DFT results

Within PET-MAD-S 1.6+D3(BJ) (machine-learned potential), H1 Si1 (P-3m1, #164) ((0001)-plane biaxial strain: -3%, cell clamped out of plane) (remark: without LO-TO splitting) is found to have a highest phonon wavenumber at q = 0 (without LO–TO splitting) of 2209 cm-1. Within GGA-PBEsol, Co1 W7 (Cmmm, #65) is found to have a calculated E_g of 0.00 eV. Within GGA-PBEsol, a free-standing 2D crystal of Ga4 S2 Se1 Te1 (in-plane strain: +4%, biaxial) (remark: doubtful) is found to have a conduction band minimum below the vacuum level of 4.78 eV. Within GGA-PBE, WZ indium(III) arsenide is found to have a bulk modulus B_0 of 49 GPa. Experimentally, InAs (cubic, F-43m) has a bulk modulus of 58 GPa. Within GGA-PBE, Ag1 Au2 Pd1 (P-6m2, #187) is found to have a formation energy per atom of -0.06 eV atom⁻¹. L12 PtNi3 (Pm-3m, #221) was studied in GGA-PBEsol, where its elastic modulus C44 equals 141.5 GPa and its largest atomic spin magnetic moment equals 0.681 μB. Au3 In1 O2 (Pmma, #51) was studied in PBEsol+D3(BJ), where its N(E) within ~0.4 eV of E_F equals 0.217 states/eV per atom. A free-standing 2D crystal of Mo1 Nb1 S3 Se1 was studied in GGA-PBE, where its nearest-neighbor distance averaged over all atoms equals 2.451 angstrom, its thickness between the outermost atoms equals 3.268 angstrom, its lattice parameter a equals 3.313 angstrom, its b equals 5.738 angstrom and its ⟨d⟩ from the Mo site to its 6 NNs equals 2.470 angstrom. ordered In0.25Ga0.75N (P3m1, #156) was studied in mBJ, where its calculated E_g equals 1.64 eV. Experiment gives In0.25Ga0.75N (alloy, wurtzite, P63mc) a band gap of 2.71 eV (film, spectroscopic ellipsometry). Within HSE, Al2 La1 O6 Sc1 (P4/mmm, #123) (using the LaYAl2O6 cell parameters) is found to have a calculated E_g of 3.44 eV. Li2 Ni1 O7 P2 (Imma, #74) was studied in GGA-PBE, where its average volume per atom equals 12.4 Å³/atom. Within GGA-PBE, Ba1 Bi4 Ca1 Mn2 (P4mm, #99) (under biaxial strain of -1% in the (100) plane) (remark: not the ground state) is found to have a near-E_F spin polarization of -11.66 % and a largest atomic spin magnetic moment of 3.792 μB. B1 In1 N2 (R3m, #160) was studied in DFT-LDA, where its lowest zone-centre optic mode frequency (negative when imaginary) equals 168.6 cm-1. Co1 Fe1 Mn1 Pt1 (Pmmm, #47) was studied in GGA-PBE, where its formation energy per atom equals -0.10 eV atom⁻¹. Within SevenNet-0 (machine-learned potential), Sc2PbHfO6 (P4/mmm) is found to have an average volume per atom of 12.9 Å³/atom. Within GGA-PBEsol, Al2 Cu1 Ru1 (Cmmm, #65) (under biaxial strain of -1% in the (100) plane) is found to have a N(E) within ~0.4 eV of E_F of 0.306 states/eV per atom, a strain energy of 1.788 meV atom⁻¹ and an avg. in-plane stress (+ = tension) of -2.139 GPa.